Compound, Space group, Case, Method, Remark, Result, lab value
tetragonal copper chromium sulfide (Cu2CrS4), "P-42m, tetragonal", "nanosheet, 2 layers", HISS, -, CBM depth below vacuum 4.79 eV, -
Fe2P-type Pt2Ge, -, "substitutional Pd on the Pt site (10-fold site), 5.56% Pd", PBEsol, -, "a-axis lattice constant 6.740 Å; c-axis length 3.479 Å; ⟨d_NN⟩ (dopant site, 10-fold coordination) 2.727 Å; change in cell volume per atom -0.224 %", -
tetragonal intermetallic BaPtGaSn2, "I4mm, tetragonal", "substitutional Y on the Ba site, 1 in 5", MACE-MPA-0 (machine-learned potential), -, energy of substitution 0.79 eV, -
orthorhombic rubidium tin chloride (RbSn2Cl5), "Fmmm, orthorhombic", "substitutional Au on the Sn site, 1 in 8", PBEsol, doubtful, energy of substitution 2.58 eV, -
tetragonal gold indium antimonide (Au2In3Sb), "P-4m2, tetragonal", -, r2SCAN, -, a-axis lattice constant 4.701 Å; c-axis length 6.645 Å, -
tetragonal intermetallic TiPt6Ga, "P4/mmm, tetragonal", "neutral Pt vacancy (next to 4 Ga and 8 Pt), 32-atom cell", HSE06, -, density of electronic states g(E) within roughly 0.4 eV on either side of the Fermi level 0.373 states/eV per atom, -
trigonal calcium manganese antimonide (CaMn2Sb2), "P-3m1, trigonal", "(11-20) slab, 4.2 Å film", LDA, not the ground state, net spin moment 1.50 μB/atom, -
monoclinic In6TeS3Se2, "Cm, monoclinic", "nanosheet, 1 layer", PBE0@PBE, doubtful, CBM depth below vacuum 3.88 eV, -
intermetallic MnIr2Al4, -, "(0001)-oriented slab, about 13 Å thick (on the ordered crystal's own axes)", HSE03, -, theoretical bandgap energy 0.00 eV, -
hexagonal intermetallic Hf3Ir2RhAl3, "P-62m, hexagonal", -, MACE-MPA-0 (machine-learned potential), without LO-TO splitting, top zone-centre optical mode 309 cm^-1, -
tetragonal intermetallic Ti4Fe3Pd, "P4/mmm, tetragonal", -, PBEsol, -, a-axis lattice constant 4.186 Å; c-axis length 6.019 Å; crystallographic density D_x 7.330 g/cm^3; mean nearest-neighbour distance 2.559 Å; mean Fe–neighbor distance (8 nearest neighbors) 2.565 Å, -
NdRu2Ge2, I4/mmm, -, MACE-MPA-0 (machine-learned potential), -, volume 18.9 Å3/atom, -
WC-type VN, -, -, PBEsol, -, bulk modulus B 362 GPa, "VN (Fm-3m): bulk modulus 268 GPa (single crystal, film, Voigt-Reuss-Hill average of measured single-crystal elastic constants)"
In3GaP4, I-42m, "(100) surface, 8.7 Å film", r2SCAN, -, CBM depth below vacuum 4.24 eV, -
orthorhombic barium zirconium oxide (BaZrO3), "Imma, orthorhombic", "substitutional Bi on the Zr site, 1 in 8", r2SCAN, "doubtful: the moment doesn't fit the electron count, so bands are partly filled on this k-mesh", net μ_spin per cell 0.778 Bohr magnetons; maximum spin magnetic moment on a single atom 0.139 Bohr magnetons, -
monoclinic beryllium zinc telluride (Be2ZnTe3), "Cc, monoclinic", "substitutional Ag on the Zn site, 1 in 6", HSE06, -, theoretical max. energy gap near E_F 2.616 eV; theoretical highest occupied to lowest unoccupied eigenvalue gap 0.000 eV, -
monoclinic Cu2ZnSiSe3Te, "Cm, monoclinic", "neutral Zn-on-Si antisite, 32-atom cell", r2SCAN, -, mean radial shift ⟨Δr⟩ of the defect's first neighbours (negative if inward) 0.093 Å; largest displacement of a host atom 0.144 Å, -
monoclinic Hg3Zn2Se2Te3, "Cm, monoclinic", -, Stillinger-Weber (force field), without LO-TO splitting, top zone-centre optical mode 305 cm^-1, -
tetragonal RbK2H2F, "I4/mmm, tetragonal", "(1 1 0) slab, 11.2 Å film", r2SCAN, -, theoretical minimum direct band gap 3.513 eV, -
monoclinic intermetallic Ca2Cu7Al3, "P2/m, monoclinic", "substitutional Si on the Al site (next to 2 Al and 6 Cu), 1 in 6", r2SCAN, -, density of electronic states g(E) within roughly 0.4 eV on either side of the Fermi level 0.401 states/eV per atom, -
Mg2IrInO6, R3, "neutral Mg vacancy (site 2 of 2), 40-atom cell, from the pure elements", PBEsol, not the ground state, defect formation enthalpy ΔH_f 5.88 eV, -
hexagonal lithium niobium oxide (LiNbO2), "P63/mmc, hexagonal", "substitutional Sn on the Nb site, 1 in 8", r2SCAN, "doubtful: the moment doesn't fit the electron count, so bands are partly filled on this k-mesh", net μ_spin per cell 0.875 Bohr magnetons; maximum spin magnetic moment on a single atom 0.069 Bohr magnetons, -
zircon-type HfSiO4, -, -, HSE06, -, theoretical max. energy gap near E_F 7.244 eV; theoretical highest occupied to lowest unoccupied eigenvalue gap 7.244 eV, HfSiO4 (amorphous): band gap 6.0 eV
Sc4TiIr5, P4/mmm, "(101) surface, 12.2 Å film", r2SCAN, -, γ_surf 2.47 J/m^2, -